Simulation summary

crystal; symmetry; system; theory; remark; result; observed
hcp palladium; P6₃/mmc; -; r2SCAN; -; V/N 15.0 A^3/atom; Pd (Fm-3m): volume = 14.75 Å³/atom (diffraction)
SnGe; F-43m; -; LDA; -; V/N 28.3 A^3/atom; -
Hf₃Ti₂N₅; C2/m; +1.5% biaxial strain in the (100) plane, other dimensions held; PBE; -; "⟨d_NN⟩ 2.200 Å; minimum first-shell distance around Hf 2.229 Å; maximum first-shell bond length around hafnium 2.289 Å"; -
ScSnGeSbSe₅; P3m1; -2% biaxial strain in the (0001) plane; LDA; -; theoretical band-gap energy 0.24 eV; -
fcc platinum; -; -; PET-MAD-S 1.6 (machine-learned potential); -; "Hill-averaged shear modulus G_H 29.00 GPa; E_VRH 83.25 GPa; elastic constant C11 242.2 GPa; elastic constant C12 201.1 GPa; elastic constant C44 36.50 GPa"; shear modulus = 61 GPa (fcc), Young's modulus = 167 GPa (thin rod), C11 = 346.7 GPa (cubic, single crystal), C12 = 245.8 GPa (single crystal, 300 K, inelastic X-ray scattering), C44 = 76.5 GPa (fcc)
NbSi₃C₄; P3m1; -; PET-MAD-S 1.6 (machine-learned potential); -; "Hill-averaged shear modulus G_H 128.0 GPa; E_VRH 318.6 GPa; elastic constant C11 427.1 GPa; elastic constant C12 105.6 GPa; elastic constant C13 84.79 GPa; elastic constant C33 462.8 GPa"; -
Ge3Si5; Amm2; +2% biaxial strain in the (100) plane, other dimensions held; GFN1-xTB (tight binding); doubtful: the gap is so narrow that the bands may be crossed or inverted; theoretical minimum direct band gap 0.264 eV; -
LiNbO3-type magnesium metasilicate; -; -2.4% biaxial strain in the (0001) plane; rigid-ion Morse (force field); -; "ΔE vs. the undeformed cell 18.17 meV per atom; mean biaxial stress (tension positive) -14.10 GPa"; -
SnMoS₄; P6̄m2; -; GW (G0W0 from PBE); -; theoretical band-gap energy 0.45 eV; -
Mg3HgO4; Cmmm; -1.5% biaxial strain in the (100) plane; PET-OMAD-S (machine-learned potential); -; "ΔE vs. the undeformed cell 3.770 meV per atom; mean biaxial stress (tension positive) -3.777 GPa"; -
Pt₅NiGe₂Si₂; Cm; -; WC; -; DOS(E_F) 0.386 states/eV per atom; -
CsCl-type CaHg; -; -; PBE; -; ΔH_f -0.56 eV/atom; formation enthalpy = -114 kJ/mol (298 K, Knudsen effusion mass spectrometry)
Ag₃Au₃Sn₂; P6̄m2; on the lattice of Ag3Cu3Sn2; r2SCAN; -; theoretical band-gap energy 0.00 eV; -
kesterite-type copper zinc tin selenide; -; +3.38% shear strain between [110] and [001]; PET-OMat-S (machine-learned potential); -; "ΔE vs. the undeformed cell 2.811 meV per atom; shear component of the stress tensor 1.115 GPa"; -
gallium monophosphide; F4̄3m; on the lattice of InP; PBE; without LO-TO splitting; highest-frequency Γ mode without LO–TO splitting 250 cm^-1; unstrained GaP (zincblende, F-43m): highest zone-centre phonon = 365 cm⁻¹ (quoted experimental phonon frequency)
bismuth arsenide; R3m; -; PW91; -; lowest optical-branch frequency at the BZ center (negative for an imaginary mode) 107.0 cm^-1; -
Ta2Nb2CN3; P4/mmm; at 2 GPa; revTPSS; -; theoretical band-gap energy 0.00 eV; -
YAgOS; I4̄m2; -; PBE; -; "density ρ 5.540 g cm⁻³; ⟨d_NN⟩ 2.490 Å; lattice constant a 5.221 Å; lattice constant c 10.77 Å; mean radius of the first coordination shell around the yttrium site 2.555 Å"; -
TaNb₂VO₁₀; Pm; at 4.5 GPa; r2SCAN; -; "lattice constant a 3.747 Å; unit-cell parameter b 3.657 Å; lattice constant c 12.63 Å; density ρ 5.582 g cm⁻³; ⟨d_NN⟩ 1.859 Å; minimum first-shell distance around Ta 1.889 Å"; -
Cd₂AgBiO₄; Pmc2₁; -; MACE-MPA-0 (machine-learned potential); -; lowest optical-branch frequency at the BZ center (negative for an imaginary mode) -29.14 cm^-1; -
Co₉PtNi₂; P4/mmm; +3% biaxial strain in the (001) plane; PBEsol; -; "lattice constant a 3.625 Å; lattice constant c 10.09 Å; density ρ 10.56 g cm⁻³; ⟨d_NN⟩ 2.452 Å; minimum first-shell distance around Ni 2.433 Å; maximum first-shell bond length around nickel 2.563 Å"; -
Ba2CuB6O12; R-3; -; PBEsol; -; largest on-site spin moment 0.678 μ_B; -
PdNi₃Si₄; Pm; +3% biaxial strain in the (001) plane, other dimensions held; LDA; doubtful; ΔE vs. the undeformed cell 27.62 meV per atom; -
NaEuZn₂; P4/mmm; -; PBEsol; "not the ground state; doubtful"; "average band velocity magnitude at E_F 3.692 10⁵ m/s; degree of spin polarisation around E_F 15.25 %"; -